Calculated properties

Task: estimate the DFT (r2SCAN) result for NbWRu6Si4 (space group I4/mmm).
Answer: speed of sound (longitudinal, polycrystalline) 6.567 km/s, shear sound speed (polycrystalline) 3.443 km/s and ΘD (elastic) 484.4 K

In experiments on unstrained AlB2 (hexagonal AlB2-type, P6/mmm), the highest zone-centre phonon is 980 cm⁻¹ (Raman scattering).
Task: estimate the hybrid DFT (HSE06) result for AlB2 (space group P6/mmm) (+2.4% uniaxial strain along [11-20]) (remark: doubtful; without LO-TO splitting).
Answer: maximum zone-center phonon frequency (no LO-TO splitting) 1012 cm⁻¹

Task: estimate the DFT-PBEsol result for Na2SCl4IBr (space group I4) (remark: doubtful).
Answer: hole effective mass (harmonic mean over directions) 0.453 mₑ

Q: What does r2SCAN+rVV10 give for HgCdSSe (space group Pmm2)?
A: The calculated VBM–CBM gap is 0.3 eV.

In experiments on Mg0.5Zn0.5O (alloy), the band gap is 4.5 eV (film).
Task: estimate the B3LYP result for ordered Mg0.5Zn0.5O (space group P-4m2) (ε_[001] = -2%, uniaxial).
Answer: calculated VBM–CBM gap 4.1 eV

Task: estimate the DFT-PBEsol result for K4IBrCl2F4 (space group Amm2).
Answer: V/N 24 Å^3/atom

Q: What does DFT (r2SCAN) give for CuGePAs (space group R3m)?
A: The in-plane ρ0 × λ (⊥ c) is 16.03 10⁻¹⁶ Ω m² and the ρλ along the c-axis is 41.07 10⁻¹⁶ Ω m².

Q: What does hybrid DFT (HSE06) give for cesium calcium iodide (space group Cmcm) (in the CsPbI3 lattice)?
A: The lowest Γ-point phonon frequency excluding acoustic modes (imaginary reported as negative) is 27.24 cm⁻¹.

Task: estimate the DD-RSH-CAM result for GeO (space group P63mc).
Answer: calculated min. direct gap 3.385 eV

Q: What does MACE-MPA-0 (machine-learned potential) give for V5RhSi2 (space group P-4m2)?
A: The elastic stiffness coefficient c44 is 80.35 GPa, the Hill-averaged Poisson ratio is 0.299, the speed of sound (longitudinal, polycrystalline) is 6.886 km/s, the shear sound speed (polycrystalline) is 3.688 km/s and the ΘD (elastic) is 522.8 K.

Task: estimate the hybrid DFT (HSE06) result for PtNiAgAl3 (space group P4mm).
Answer: lowest Γ-point phonon frequency excluding acoustic modes (imaginary reported as negative) 63.35 cm⁻¹

Q: What does M06-SX give for Ba3Sc4O9 (space group R-3)?
A: The calculated min. direct gap is 5.727 eV.

Q: What does DFT (r2SCAN) give for TaAgPtPd (space group I-4m2)?
A: The in-plane ρ0 × λ (⊥ c) is 8.959 10⁻¹⁶ Ω m² and the ρλ along the c-axis is 36.66 10⁻¹⁶ Ω m².

Q: What does AM05 give for Li2ZnSnSTe3 (space group Cm)?
A: The electron band mass is 0.24 mₑ.

Task: estimate the SevenNet-l3i5 (machine-learned potential) result for AuNO3 (space group R-3c) (remark: without LO-TO splitting).
Answer: maximum zone-center phonon frequency (no LO-TO splitting) 1225 cm⁻¹

Q: What does DFT (LDA) give for VRh3 (space group R-3m)?
A: The DOS within ~0.4 eV of EF is 0.779 states/eV per atom.

Q: What does DFT (r2SCAN) give for In2SnSb (space group R3m)?
A: The DOS within ~0.2 eV of EF is 0.446 states/eV per atom, the mean carrier speed at the Fermi energy is 8.216 10⁵ m/s, the direction-averaged Drude plasma frequency is 6.158 eV, the intraband plasma energy for polarisation parallel to the basal plane is 5.026 eV, the Drude ħω_p (c-axis component) is 7.953 eV and the orientationally averaged ρλ figure of merit is 13.14 10⁻¹⁶ Ω m².

Task: estimate the hybrid DFT (HSE06) result for TiRuPdGa (space group I-4m2).
Answer: lowest Γ-point phonon frequency excluding acoustic modes (imaginary reported as negative) 139.8 cm⁻¹

Q: What does r2SCANh give for In6Al2Sb5As3 (space group Cm)?
A: The calculated VBM–CBM gap is 0.7 eV.

Task: estimate the hybrid DFT (HSE06) result for Ge3Sn2C3 (space group Fmm2).
Answer: V/N 16 Å^3/atom

Task: estimate the SOGGA11 result for Al6P5As (space group P-4m2).
Answer: bulk modulus K 87 GPa

Q: What does r2SCAN+D3(BJ)-ATM give for V2Zn2C (space group R-3m)?
A: The V/N is 12 Å^3/atom.

Task: estimate the DFT (r2SCAN) result for In2Ga2AlAs2Sb3 (space group Cm).
Answer: average distance between Ga and its 4 nearest neighbours 2.593 Å and average distance between In and its 4 nearest neighbours 2.745 Å

Task: estimate the DFT-PBEsol result for vanadium monoboride (space group Pnma) (in the MnB lattice).
Answer: DOS within ~0.2 eV of EF 0.225 states/eV per atom

Task: estimate the DFT-PBEsol result for ScAl3AsS3 (space group Immm) (remark: doubtful: the cell and its end members may not have kept one structure).
Answer: energy relative to the composition-weighted average of Sc4AsS3 and Al4AsS3 in their I4/mmm forms 92.58 meV/atom

Q: What does DFT (r2SCAN) give for Ti2VSi2Ge (space group Cmmm)?
A: The DOS within ~0.2 eV of EF is 0.559 states/eV per atom, the direction-averaged Drude plasma frequency is 4.366 eV and the orientationally averaged ρλ figure of merit is 11.79 10⁻¹⁶ Ω m².

Q: What does PET-OMat-S (machine-learned potential) give for Sr2Ir3Au (space group R-3m)?
A: The bulk modulus K is 124 GPa.

Task: estimate the optB88-vdW result for Sn2TiTe6 (space group R-3).
Answer: calculated VBM–CBM gap 0.0 eV

Task: estimate the DFT-PBEsol result for Ru3Ni (space group P-6m2) (remark: without LO-TO splitting).
Answer: maximum zone-center phonon frequency (no LO-TO splitting) 283 cm⁻¹

Q: What does DFT (r2SCAN) give for Hg2Cd4SeTe5 (space group P3m1) (in the Hg2Zn4SeTe5 lattice) (remark: without LO-TO splitting)?
A: The maximum zone-center phonon frequency (no LO-TO splitting) is 219 cm⁻¹.

Task: estimate the HISS result for LaNiO4 (space group P-1).
Answer: magnetic moment per atom 0.2 μB/atom

When TiO2 (rutile, P42/mnm) is measured, the highest zone-centre phonon is 826 cm⁻¹ (B2g, highest Raman-active mode).
Task: estimate the r2SCAN+D3(BJ)-ATM result for brookite titanium dioxide (remark: without LO-TO splitting).
Answer: maximum zone-center phonon frequency (no LO-TO splitting) 866 cm⁻¹